First-principles data

FeCo2Pt3Ni2 in P4mm, No. 99 by SevenNet-0 (machine-learned potential) => lowest optical phonon at the zone centre (negative if imaginary) 45.24 cm⁻¹
β-CoGa by DFT-LDA => density of states within about 0.4 eV of the Fermi level 0.630 states/eV per atom
Y3Cu2Ga7 in R-3m, neutral Ga vacancy (6-fold site), 48-atom cell, from the pure elements by PET-OMAD-S (machine-learned potential) => defect formation energy 1.3 eV
Hf2Zr2SO5 in P1, No. 1 by MS-PBEl (remark: doubtful: it includes the strain energy of another functional's geometry) => energy of mixing from HfZrS3 and HfZrO3 in the C2/m structure 21.31 meV/atom
Y4TeSe2 in R-3m by DFT (PBEsol) => elastic constant C33 107.3 GPa, elastic constant C44 42.61 GPa, Poisson's ratio (Hill average) 0.286
Cd2STe in R3m, No. 160, neutral Cd antisite on the Te site (Cd_Te) (site 2 of 4), 48-atom host supercell by DFT-LDA => largest spin moment on one atom 0.000 μB
scrutinyite (PbO2) by MACE-MPA-0 (machine-learned potential) => volume 14 Å³ per atom [expt.: volume = 13.49 Å³/atom (diffraction)]
TiAu4 in C2/m, No. 12, As substituting for Au (As_Au), 1/24 substitution by DFT (PBEsol) => density of states within about 0.4 eV of the Fermi level 0.583 states/eV per atom
AlGa3PAs2Sb in P1, No. 1 by optB88-vdW => volume 25 Å³ per atom
Ba2ZnO3 in C2/c by r2SCAN+rVV10 => energy of formation -2.5 eV per atom
MgAg2SnTeSe3 in Cm, No. 8 by SevenNet-l3i5 (machine-learned potential) => volume 30 Å³ per atom
Fe2PdNi in I4/mmm, No. 139, (100) surface plane, 5.4 Å thick film by HSEsol (remark: doubtful: the cells may be in different spin or electronic states, so their differences needn't come from the stated change) => density of states within about 0.2 eV of the Fermi level 0.317 states/eV per atom, spin polarisation near the Fermi level -22.80 %
Au7AgIn2Sn2 in C2/m, Al substituting for Sn, 1 in 4 by DFT (PBEsol) => substitution energy 0.2 eV
Rb2KAs in P63/mmc, neutral H interstitial, 32-atom cell, from the pure elements by DFT (PBEsol) => defect formation energy 0.4 eV
1T-NbS2 in P-3m1, No. 164 by r2SCAN+D3(BJ) => density of states within about 0.4 eV of the Fermi level 0.519 states/eV per atom
NaYTl2Cl6 in R-3, No. 148, (11-20) surface plane, 3.8 Å thick film by HISS => calculated smallest direct gap 4.512 eV
Sn5S6Se4 in P3m1, No. 156, neutral Sn-site vacancy (V_Sn) (site 2 of 5), 45-atom cell, chemical potentials of the pure elements by HSE06+D3(BJ) (remark: doubtful: it includes the strain energy of another functional's geometry) => defect formation energy 3.2 eV
BaMgAsH in P4/nmm, neutral H vacancy, 32-atom cell by r2SCAN meta-GGA => calculated widest gap near the Fermi level 1.359 eV, calculated gap between filled and empty levels 0.155 eV
SrPd2Bi2 in P-1, No. 2, Ge substituting for Bi (Ge_Bi) (5-fold site), 1/12 substitution by PET-OMAD-S (machine-learned potential) => substitution energy -0.4 eV
TaNbWSi6 in Fmm2, No. 42, neutral Ta antisite on the Si site (Ta_Si) (next to 1 Nb, 5 Si, 1 Ta and 3 W), 27-atom host supercell by MS0 => density of states within about 0.4 eV of the Fermi level 0.301 states/eV per atom
MgScCrS4 in Imma, No. 74 by TM => largest spin moment on one atom 2.906 μB
Cu5ZnO8 in F-43m, neutral O vacancy (next to 4 Cu), 28-atom cell, from the pure elements by DFT (PBEsol) => defect formation energy 0.6 eV
Ba4AuAg2 in C2/m by PET-OMAD-S (machine-learned potential) => shear modulus (Hill average) 9.56 GPa, Young's modulus (Hill average) 24.71 GPa, Poisson's ratio (Hill average) 0.293, longitudinal speed of sound in a polycrystal 2.360 km/s, transverse speed of sound in a polycrystal 1.278 km/s, elastic Debye temperature 125.2 K
Sc4PdGa3 in P4/mmm, No. 123 by HSE06 hybrid DFT => density of states within about 0.4 eV of the Fermi level 0.360 states/eV per atom